First-principles data

compound, space group, system, functional, remark, result, observed
tetragonal U2PN2, No. 139, -, DFT-PBEsol, -, average DOS within approximately ±0.2 eV of the Fermi level 1.506 states/eV per atom; spin polarization ratio near the Fermi energy 73.72 %; elastic tensor component C11 289.2 GPa; elastic tensor component C12 71.45 GPa; elastic tensor component C13 35.86 GPa; elastic tensor component C33 82.11 GPa, -
cubic Cu7Sb, No. 225, -, GFN1-xTB (tight binding), -, bulk modulus B 98 GPa, -
tetragonal Sr3Hf2S7, No. 139, -, r²SCANh, -, theoretical minimum direct band gap 1.879 eV, -
monoclinic MgCdZn4Te6, No. 8, -, DFT-PBEsol, -, me* 0.10 m_e, -
SnHg2Zn3Te6, C2, -, DFT-r2SCAN, doubtful: it includes the strain energy of another functional's geometry, ΔHf -0.19 eV/atom, -
tetragonal CaIrGa6, No. 123, -, DFT-r2SCAN, -, ΔHf -0.45 eV/atom, -
NbMnGaC, P-6m2, on the lattice of VMnGaC, DFT-PBEsol, -, average DOS within approximately ±0.2 eV of the Fermi level 0.601 states/eV per atom; spin polarization ratio near the Fermi energy -4.60 %; maximum spin magnetic moment on a single atom 0.908 μB, -
trigonal SrAlGeH, No. 156, +2% biaxial strain in the (10-10) plane, DFT-r2SCAN, -, lattice parameter c 5.090 Å; calculated density 3.903 g/cm^3; average nearest-neighbor distance 2.122 Å; shortest bond length from H to its first coordination sphere 1.735 Å; distance from hydrogen to the furthest atom in its first coordination sphere 1.735 Å; (10-10) out-of-plane strain -0.886 %, "unstrained SrAlGeH (P3m1): c = 4.969 Å (295 K, powder X-ray diffraction)"
rhombohedral Li2CaAg2P2, No. 166, -0.8% biaxial strain in the (10-10) plane, DFT-PBEsol, -, average DOS within approximately ±0.2 eV of the Fermi level 0.130 states/eV per atom; E_strain 0.883 meV per atom; average in-plane stress (σxx + σyy)/2 (tensile > 0) -0.934 GPa, -
CrB-type scandium monosilicide, -, at 8 GPa, DFT-r2SCAN, -, volume 17.0 A^3/atom, -
tetragonal CsRb2MnO4, No. 121, at 0.5 GPa, ωB97X, -, net magnetization 0.25 μB/atom, -
monoclinic Mg2Ni2Ga3, No. 12, -, DFT-r2SCAN, -, ΔHf -0.37 eV/atom, -